DFT results

[r2SCAN-L] B2 CdO: volume per atom = 12.4 Å³/atom; vs measured: CdO (Fm-3m): volume = 12.95 Å³/atom (diffraction)
[MACE-MPA-0+D3(BJ) (machine-learned potential)] C₃H₆N₆O₅ [P2₁/c, No. 14], external pressure of 6 GPa: volume per atom = 8.4 Å³/atom; vs measured: C3H6N6O5 (P21/c) at ambient pressure: volume = 9.64 Å³/atom (173 K, diffraction)
[EAM (force field)] Cu₇Ni [I4/mmm, No. 139]: volume per atom = 11.7 Å³/atom
[MACE-MPA-0 (machine-learned potential)] B2 MgO, external pressure of 16 GPa: volume per atom = 8.3 Å³/atom; vs measured: MgO (Fm-3m) at ambient pressure: volume = 9.34 Å³/atom (300 K, diffraction)